Calculated properties

PW91 gives cubic PTO a computed smallest direct gap of 1.619 eV.
PBE+D3(BJ) gives P-gold monobromide (+2.4% biaxial strain parallel to (001), zero out-of-plane strain) a computed smallest direct gap of 1.629 eV.
HSE06@PBE predicts that rock-salt sodium fluoride (+2% biaxial strain parallel to (001), zero out-of-plane strain) has a computed smallest direct gap of 8.489 eV. Experimentally, unstrained NaF (NaCl structure, Fm-3m) has a band gap of 11.6 eV.
PBE0 gives gallium(III) arsenide (GaAs) in F$\bar{4}$3m, no. 216 (at the lattice parameters of GaP) a computed smallest direct gap of 2.924 eV. Measurements on unstrained GaAs (zincblende, F-43m) find a band gap of 1.42 eV (297 K, earlier measurement quoted from literature).
DFT-LDA predicts that ordered Ge$_{0.25}$Sn$_{0.75}$S$_{1.25}$Se$_{0.75}$ in Pm, no. 6 (+1.6% (001) biaxial strain) has a computed smallest direct gap of 0.287 eV.
GGA-PBE gives a free-standing 2D crystal of InSbTe$_3$ (-0.75% in-plane biaxial strain) a computed smallest direct gap of 1.048 eV.
HSE06@PBE predicts that ordered Mg$_{0.75}$Cd$_{0.25}$O in Pm$\bar{3}$m, no. 221 (at 4.5 gigapascals) has a computed smallest direct gap of 5.022 eV.
HSE gives a sheet of WMoS4 (+1.5% uniaxial strain in its plane, at right angles to a shortest lattice vector) a computed smallest direct gap of 2.131 eV.